{"compound": "BiMnOsO6", "space_group": "P312", "method": "r2SCAN+U", "net moment [μB/atom]": 0.0}
{"compound": "K2Ac3Te4", "space_group": "P-3m1", "method": "r2SCAN+rVV10", "net moment [μB/atom]": 0.0}
{"compound": "Sr2CdF6", "space_group": "P-62m", "method": "DFT (r2SCAN)", "net moment [μB/atom]": 0.0}
{"compound": "U2Mo3Si4", "space_group": "P21/c", "method": "DFT-PBEsol", "volume [Å³/atom]": 16}
{"compound": "KY2CuS4", "space_group": "C2/m", "method": "DFT (r2SCAN)", "energy of formation [eV/atom]": -1.9}
{"compound": "PbEu2SnTe4", "space_group": "P4/mmm", "method": "r2SCAN+rVV10", "density [g/cm³]": 6.95, "energy above competing phases [meV/atom]": 12, "cohesive energy [eV/atom]": 3.84}
{"compound": "LiCuS", "space_group": "Cmcm", "method": "DFT (r2SCAN)", "energy of formation [eV/atom]": -0.8}
{"compound": "Li3B13N14", "space_group": "P1", "method": "r2SCANh", "theoretical least direct gap [eV]": 4.21, "density [g/cm³]": 2.11, "energy above competing phases [meV/atom]": 34}
{"compound": "CaY2Al3Si3", "space_group": "P-62m", "method": "DFT (r2SCAN)", "density [g/cm³]": 3.41, "energy above competing phases [meV/atom]": 18, "cohesive energy [eV/atom]": 4.48, "states at Fermi level [per eV per atom]": 0.30}
{"compound": "Ni(CN)Cl", "space_group": "Immm", "method": "DFT (r2SCAN)", "volume [Å³/atom]": 18}
{"compound": "CrVI2Br2", "space_group": "C2/c", "method": "r2SCAN+U+rVV10", "density [g/cm³]": 4.81, "energy above competing phases [meV/atom]": 93}
{"compound": "LiNi3O4", "space_group": "I4/mmm", "method": "DFT (r2SCAN)", "volume [Å³/atom]": 9}
{"compound": "TiCrGe", "space_group": "P-62m", "method": "DFT (r2SCAN)", "volume [Å³/atom]": 15}
{"compound": "Mn2(SO4)3", "space_group": "R-3", "method": "DFT (r2SCAN)", "density [g/cm³]": 3.05, "cohesive energy [eV/atom]": 4.50, "experiment": "density = 3.24 g/cm³ (hexagonal)"}
{"compound": "RbKMnF6", "space_group": "F-43m", "method": "r2SCAN+U", "remark": "the magnetic order is undecided", "largest atomic moment [μB]": 2.50, "magnetisation [T]": 0.24, "lead of parallel spins over the best other order [meV per magnetic atom]": 0.0}
{"compound": "GdAu6Cd", "space_group": "Fm-3m", "method": "DFT (r2SCAN)", "energy of formation [eV/atom]": -0.3}
{"compound": "PdPb5Bi4", "space_group": "I-4", "method": "DFT (r2SCAN)", "energy of formation [eV/atom]": 0.0}
{"compound": "BaBeHBr3", "space_group": "P2_1/c", "method": "HSE06+D3", "energy of formation [eV/atom]": -1.4}
{"compound": "CrSeS", "space_group": "C2/m", "method": "DFT (r2SCAN)", "energy of formation [eV/atom]": -0.8}
{"compound": "Pb2MnO2(AsO4)", "space_group": "P21/m", "method": "r2SCAN+rVV10", "largest atomic moment [μB]": 3.16, "magnetisation [T]": 0.00, "lead of parallel spins over the best other order [meV per magnetic atom]": -14}
{"compound": "Lu2Sc3Pd5Bi5", "space_group": "I-4m2", "method": "r2SCAN+rVV10", "density [g/cm³]": 9.99, "energy above competing phases [meV/atom]": 3, "cohesive energy [eV/atom]": 4.71}
{"compound": "Rb2Sn2O3", "space_group": "R-3m", "method": "DFT-PBE", "volume [Å³/atom]": 25, "experiment": "volume = 23.07 Å³/atom (diffraction)"}
{"compound": "GdNiCuZnGa2", "space_group": "Cmcm", "method": "r2SCAN+rVV10", "density [g/cm³]": 8.38, "cohesive energy [eV/atom]": 3.90, "states at Fermi level [per eV per atom]": 0.433}
{"compound": "LaAc3Fe4O12", "space_group": "R32", "method": "r2SCAN+U", "density [g/cm³]": 8.16, "energy above competing phases [meV/atom]": 3}